DFT results

1. Mo3Cu4Al4 (Cm): r2SCAN unit-cell parameter a 9.075 angstrom, b-axis length 3.628 angstrom, unit-cell edge length c 9.692 angstrom
2. wolframite indium niobate, Lu_Nb, sublattice concentration 1/4: AM05 total magnetic moment per cell 2 μB, maximum atom-resolved spin moment 0.442 μB
3. SrZnO2 (P3121): r2SCAN volume per atom 15.2 Å^3/atom [lab value: SrZnO2 (Pnma): volume 13.90 Å³/atom (diffraction)]
4. Zr₃TaS₈ (R-3m, No. 166): r²SCAN+D3(BJ) unit-cell parameter a 7.180 angstrom, unit-cell edge length c 17.83 angstrom, ρ_calc 4.451 g/cm^3, average nearest-neighbor distance 2.503 angstrom, mean layer spacing 5.943 angstrom
5. TaNb3Mo4 (Pmmm), neutral Mo vacancy (next to 6 Nb and 2 Ta), 32-atom cell, from the pure elements: SevenNet-0 (machine-learned potential) E_f 2.41 eV
6. Y2Se3 (C2/c), (010) surface, 6.0 Å film: HSE06 calculated minimum direct band gap 2.974 eV
7. Ba3Mg6Cu2AgIn3 (Fmm2): PBEsol (remark: doubtful: the cell and its end members may not have kept one structure) excess enthalpy over a mechanical mixture of I4mm BaMg₂AgIn and I4mm BaMg₂CuIn -3.160 meV/atom
8. Ag₂In₃Bi (Fmm2, No. 42): HSE12s DOS near EF (about ±0.4 eV) 0.368 states/eV per atom
9. Pt₉CuSn₂ (P4/mmm, No. 123), Ag_Pt (site 4 of 4), sublattice concentration 1/18: HSE06 DOS near EF (about ±0.4 eV) 0.503 states/eV per atom
10. Sc₂Co₃Cu₃Au (Cm, No. 8): r2SCAN DOS near EF (about ±0.4 eV) 0.534 states/eV per atom, spin polarization near EF -24.96 %, maximum atom-resolved spin moment 1.613 μB
11. Y₂MnPt₃Si₄ (P-4m2, No. 115), Ni_Mn, sublattice concentration 1/4: r²SCAN+rVV10 DOS near EF (about ±0.4 eV) 0.379 states/eV per atom, spin polarization near EF 4.22 %, total magnetic moment per cell 10.68 μB, maximum atom-resolved spin moment 3.494 μB
12. ordered Mg₀.₂₅Hg₀.₂₅Zn₀.₅S (I-42m, No. 121), In_Hg, sublattice concentration 1/4: PBEsol substitution energy 0.31 eV